First-principles data

omega-phase titanium | DFT (LDA) | D(E) averaged from about 0.2 eV below to about 0.2 eV above E_F 1.006 states/eV per atom | average Fermi velocity 2.339 10⁵ m/s
hexagonal NbTa₂CN₂ in P6̄m2, #187, keeping the NbW₂CN₂ lattice | DFT-PBEsol | D(E) averaged from about 0.2 eV below to about 0.2 eV above E_F 0.364 states/eV per atom | orientationally averaged unscreened plasma frequency 4.122 eV | Drude ħω_p (ab-plane component) 4.768 eV | Drude ħω_p (c-axis component) 2.348 eV | mean ρ_0 × λ over crystal directions 13.56 10⁻¹⁶ Ω m² | ρλ figure of merit for basal-plane transport 10.49 10⁻¹⁶ Ω m²
tetragonal ordered Hf₀.₅Zr₀.₅C in I4₁/amd, #141 | DFT (r2SCAN) | D(E) averaged from about 0.2 eV below to about 0.2 eV above E_F 0.123 states/eV per atom
hexagonal close-packed sodium | DFT-PBEsol | D(E) averaged from about 0.2 eV below to about 0.2 eV above E_F 0.465 states/eV per atom | average Fermi velocity 10.60 10⁵ m/s | Voigt–Reuss–Hill shear modulus 2.98 GPa | Young's modulus (Voigt–Reuss–Hill average) 7.92 GPa | elastic stiffness c11 12.90 GPa | elastic stiffness c12 7.87 GPa [experimental value: Na (Im-3m): shear modulus 2.53 GPa; Na (bcc, Im-3m): Young's modulus 6.8 GPa (298 K)]
HfZrNb2N4 in P-6m2 | DFT (LDA) | D(E) averaged from about 0.2 eV below to about 0.2 eV above E_F 0.371 states/eV per atom
cubic LiCu₂Ge in Fm3̄m, #225 | DFT-PBEsol | D(E) averaged from about 0.2 eV below to about 0.2 eV above E_F 0.230 states/eV per atom | average Fermi velocity 10.84 10⁵ m/s | Voigt–Reuss–Hill shear modulus 45.93 GPa | Young's modulus (Voigt–Reuss–Hill average) 120.1 GPa | elastic stiffness c11 125.5 GPa | elastic stiffness c12 93.48 GPa
cubic trivanadium silicide | SCAN | D(E) averaged from about 0.2 eV below to about 0.2 eV above E_F 1.417 states/eV per atom
orthorhombic AlGaNAs in Pmm2, #25 | AM05 | D(E) averaged from about 0.2 eV below to about 0.2 eV above E_F 0.160 states/eV per atom | average Fermi velocity 4.505 10⁵ m/s | orientationally averaged unscreened plasma frequency 2.569 eV | mean ρ_0 × λ over crystal directions 35.99 10⁻¹⁶ Ω m²
rhombohedral WNbC in R3m, #160, keeping the WMoC lattice | DFT-PBE | D(E) averaged from about 0.2 eV below to about 0.2 eV above E_F 0.587 states/eV per atom | average Fermi velocity 5.316 10⁵ m/s
beta-lithium aluminide in Fd3̄m, #227, +2% biaxial strain parallel to (001), zero out-of-plane strain | DFT-PBEsol | D(E) averaged from about 0.2 eV below to about 0.2 eV above E_F 0.184 states/eV per atom | average Fermi velocity 5.685 10⁵ m/s | orientationally averaged unscreened plasma frequency 3.066 eV | Drude ħω_p (ab-plane component) 3.200 eV | Drude ħω_p (c-axis component) 2.777 eV | mean ρ_0 × λ over crystal directions 32.05 10⁻¹⁶ Ω m²
hexagonal LaCu₂ in P6/mmm, #191 | DFT-PBEsol | D(E) averaged from about 0.2 eV below to about 0.2 eV above E_F 0.606 states/eV per atom | average Fermi velocity 5.452 10⁵ m/s | orientationally averaged unscreened plasma frequency 5.237 eV | Drude ħω_p (ab-plane component) 5.617 eV | Drude ħω_p (c-axis component) 4.378 eV | mean ρ_0 × λ over crystal directions 10.99 10⁻¹⁶ Ω m²
α-Sn in Fd-3m, -3% biaxial strain in the (001) plane, other dimensions held | DFT-PBE | D(E) averaged from about 0.2 eV below to about 0.2 eV above E_F 0.042 states/eV per atom
Li in Fm-3m, +3.6% biaxial strain in the (110) plane, other dimensions held | optB86b-vdW | D(E) averaged from about 0.2 eV below to about 0.2 eV above E_F 0.504 states/eV per atom | average Fermi velocity 8.066 10⁵ m/s | orientationally averaged unscreened plasma frequency 6.451 eV | mean ρ_0 × λ over crystal directions 10.08 10⁻¹⁶ Ω m² | strain-induced change in total energy 4.704 meV per atom | mean biaxial stress (tension positive) 0.969 GPa [experimental value: unstrained Li (Im-3m): plasma energy 6.4 eV (by fitting optical data)]
hexagonal close-packed rhenium | DFT-PBE | D(E) averaged from about 0.2 eV below to about 0.2 eV above E_F 0.813 states/eV per atom
CdO in Fm-3m, +0.8% uniaxial strain along [111] | DFT-PBEsol | D(E) averaged from about 0.2 eV below to about 0.2 eV above E_F 0.044 states/eV per atom | strain-induced change in total energy 0.333 meV per atom | uniaxial stress σ (positive in tension) 1.035 GPa
tetragonal TaAgCo₂ in P4/mmm, #123, keeping the TaRuCo₂ lattice | DFT (LDA) (remark: doubtful) | D(E) averaged from about 0.2 eV below to about 0.2 eV above E_F 0.286 states/eV per atom